According to MS-B86bl, Au₃PO₆ (Cmmm) (remark: doubtful) has a density of states within about 0.2 eV of the Fermi energy of 0.267 states/eV per atom. At the HSE06 level, SrAgAs (P-6m2) shows a lowest ω_opt(Γ) (< 0 if imaginary) of 76.21 cm^-1. At the rev-vdW-DF2 level, rhombohedral Sb (sheared by +4.5% between the [112̄0] and [0001] axes) shows an energy relative to the unstrained structure of 6.553 meV/atom and a tangential stress of 1.547 GPa. At the TASK level, AgCr₃S₈ (C2/m) shows a density of states within about 0.4 eV of the Fermi energy of 0.298 states/eV per atom, a spin polarization near the Fermi level of 56.80 % and a maximum spin magnetic moment on a single atom of 3.156 μB. At the HSE06+D3 level, BNH5I (Cmc21) shows a V/N of 13 Å³/atom. In the lab, unstrained Rh (Fm-3m) shows a volume of 13.75 Å³/atom (diffraction). At the CHGNet 0.3.0 (machine-learned potential) level, Rh (Fm-3m) (+2% uniaxial strain along [110]) shows a V/N of 14 Å³/atom. At the r2SCAN+SOC level, La2Li2HfZrPt4 (C222) shows a V/N of 21 Å³/atom. At the r2SCAN level, Cu2Ge (P-62m) shows a formation energy of 0.2 eV atom⁻¹. According to PBEsol, TiSn3S7Se (R3m) (+2% uniaxial strain along [0001]) (remark: doubtful) has a mh* (harmonic average over directions) of 0.848 m_0. At the TM level, MnO (P6₃mc) (lattice parameters set to CdO values) shows a total magnetic moment per atom of 2.5 μB/atom. According to LAK, PbGeP₂ (I4̄2d) has a V/N of 26 Å³/atom. At the PBEsol level, PdCoV₆ (Pm3̄) shows a V/N of 13 Å³/atom.